{"compound": "In₄LaBa", "space_group": "P6₃/mmc", "system": "treated as non-magnetic", "method": "DFT-r2SCAN", "density ρ [g cm⁻³]": 6.22, "crystal binding energy relative to isolated atoms [eV per atom]": 3.23, "N(EF) [per eV per atom]": 0.419}
{"compound": "NiIr3Si2", "space_group": "P21/m", "method": "DFT-r2SCAN", "magnetic moment [μ_B/atom]": 0.00}
{"compound": "IO₂", "space_group": "P2₁/c", "method": "DFT-r2SCAN", "atomic volume [A^3/atom]": 16.7, "experimental value": "volume = 16.22 Å³/atom (298 K, diffraction)"}
{"compound": "Ni₁₅Re₂Gd₂", "space_group": "R-3m", "method": "DFT-r2SCAN", "maximum local moment m_max [Bohr magnetons]": 7.10, "magnetic polarization J [T]": 0.40, "abs(P(EF)) [%]": 37, "energy of the lowest non-ferromagnetic order relative to the ferromagnetic state [meV per magnetic atom]": -13}
{"compound": "Cs2CuF6", "space_group": "I4/mmm", "method": "DFT-HSE06", "maximum local moment m_max [Bohr magnetons]": 0.52, "magnetic polarization J [T]": 0.06, "energy of the lowest non-ferromagnetic order relative to the ferromagnetic state [meV per magnetic atom]": 0.0}
{"compound": "Rh2FeSn", "space_group": "Fm-3m", "method": "DFT-r2SCAN", "formation energy [eV per atom]": -0.33}
{"compound": "TlMnCrSe3", "space_group": "Cmcm", "method": "DFT-r2SCAN", "formation energy [eV per atom]": -0.74}
{"compound": "LuOCl", "space_group": "R-3m", "method": "r2SCAN+D4", "density ρ [g cm⁻³]": 6.82, "decomposition energy ΔEd (compound minus competing phases) [meV per atom]": -98}